Simulation summary

formula	symmetry	case	theory	remark	result	experiment
SnGe2SeTe2	P3m1	-	DFT (PBE)	-	lattice parameter a 4.234 angstrom; cell length c 10.87 angstrom; density ρ 5.889 g cm⁻³; mean nearest-neighbor separation 2.857 angstrom; shortest interatomic contact 2.854 angstrom	-
tetragonal ordered AcOBr0.75Cl0.25	I4mm, no. 107	-	MACE-MPA-0+D3(BJ) (machine-learned potential)	-	formation energy -3.28 eV atom⁻¹	-
HfSe2	-	sheet	HSE03	-	electron affinity χ 4.85 eV	-
cubic W(311)	Im-3m, no. 229	3.8 Å film	spline MEAM (force field)	-	surface energy 3.59 J m-2	W (Im-3m): mean surface energy 2.9 J/m²
orthorhombic ordered W0.25Mo0.75C	Pmm2, no. 25	-	revPBE	-	electronic DOS in a window of about ±0.4 eV centered on the Fermi energy 0.213 states/eV per atom	-
ZrTiPt2Sn2	R3m	neutral Pt-on-Ti antisite, 24-atom cell, from the pure elements	r2SCAN meta-GGA	-	ΔEf 3.76 eV	-
tetragonal ordered Zr0.5Ti0.5O2	I-4m2, no. 119	-	DFT (PBEsol)	-	volume 12.7 Å³/atom	-
In2Ga2Al2SbAs5	C2	-	MACE-MPA-0 (machine-learned potential)	-	volume 26.5 Å³/atom	-
trigonal Cd2PI(11-20)	P3m1, no. 156	6.5 Å film	revTPSS	doubtful: it includes the strain energy of another functional's geometry	surface energy 0.21 J m-2	-
tetragonal LiScO2	I4_1/amd, no. 141	neutral Sc vacancy, 32-atom cell	DFT (PBEsol)	-	average outward movement of the atoms coordinating the defect site 0.111 angstrom; maximum atomic displacement in the host lattice 0.289 angstrom	-
trigonal TaNb2V3N6	P31m, no. 157	-	r2SCAN meta-GGA	doubtful: it includes the strain energy of another functional's geometry	energy relative to the composition-weighted average of NbVN2 and TaVN2 in their P3m1 forms -0.481 meV/atom	-
B2 TiOs	Pm-3m, no. 221	-	DFT (PBE)	-	volume 14.8 Å³/atom	volume 14.47 Å³/atom (diffraction)